Computed values

compound, space group, experiment, functional, result
CsRbN3Br, "P4/nmm, no. 129", -, DFT (r2SCAN), volume per atom 26.7 Å³ per atom
Ni3K2As3, "P-6m2, no. 187", -, "r2SCAN+rVV10, from the Fermi surface", average plasma frequency ωp 2.94 eV
ZnSi2As2, "I4_1/amd, no. 141", -, DFT (r2SCAN), ρ 4.24 g cm⁻³; E_hull (compound itself excluded from the hull) 48 meV/atom; crystal binding energy relative to isolated atoms 3.49 eV/atom
Ag5Sr, "P6/mmm, no. 191", volume = 21.47 Å³/atom (diffraction), DFT-PBE, volume per atom 22.3 Å³ per atom